Crystal, Symmetry, Method, Remark, Result, observed
orthorhombic CsPbBr₃, -, rev-vdW-DF2, it relaxed far from the starting structure, a-axis lattice constant 8.510 Å; b-axis lattice constant 11.783 Å; lattice constant c 7.893 Å, "a = 5.874 Å (perovskite, on the paper's own axes)"
CoF2, P42/mnm, HSE06+D3, D3 may have made this false, a-axis lattice constant 4.680 Å; lattice constant c 3.178 Å, "a = 4.695, c = 3.179 Å (rutile)"
Pr₂Te₄O₁₁, No. 15, PBE, -, a-axis lattice constant 12.869 Å; b-axis lattice constant 5.342 Å; lattice constant c 16.783 Å; unit-cell angle β 104.36 degrees, -
Ni₂B, No. 140, r2SCAN, -, a-axis lattice constant 4.924 Å; lattice constant c 4.221 Å, "a = 4.993, c = 4.249 Å (CuAl2 type)"
cattierite (CoS₂), -, AM05, -, a-axis lattice constant 5.377 Å, a = 5.524 Å (pyrite)
Li₃Al₂, No. 166, rVV10, -, a-axis lattice constant 4.449 Å; lattice constant c 13.991 Å, "a = 4.508, c = 14.259 Å"
monoclinic KClO₃, -, MS2, -, a-axis lattice constant 4.671 Å; b-axis lattice constant 5.598 Å; lattice constant c 7.084 Å; unit-cell angle β 109.11 degrees, "a = 4.657, b = 5.591, c = 7.099 Å (single crystal, single-crystal X-ray diffraction, on the paper's own axes)"
CrCl₂, No. 58, r2SCANh, -, a-axis lattice constant 6.043 Å; b-axis lattice constant 6.706 Å; lattice constant c 3.462 Å, "a = 6.624, b = 5.974, c = 3.488 Å (X-ray powder diffraction, on the paper's own axes)"
rock-salt LaSe, -, r2SCANh, -, a-axis lattice constant 6.097 Å, a = 6.06 Å (rock-salt)
K₃B₆O₁₀Br, No. 160, HSE06+D3, -, a-axis lattice constant 10.054 Å; lattice constant c 8.777 Å, "a = 10.125, c = 8.869 Å (296 K, diffraction)"
Y2Mo4O15, P21/c, revTPSS, -, a-axis lattice constant 6.849 Å; b-axis lattice constant 9.657 Å; lattice constant c 10.694 Å; unit-cell angle β 104.94 degrees, "a = 6.811, b = 9.583, c = 10.512 Å (monoclinic, single crystal, 293 K, single-crystal X-ray diffraction, on the paper's own axes)"
CsSCN, No. 62, r2SCAN0, -, a-axis lattice constant 8.046 Å; b-axis lattice constant 6.307 Å; lattice constant c 8.380 Å, "a = 7.978, b = 6.332, c = 8.332 Å (diffraction, on the paper's own axes)"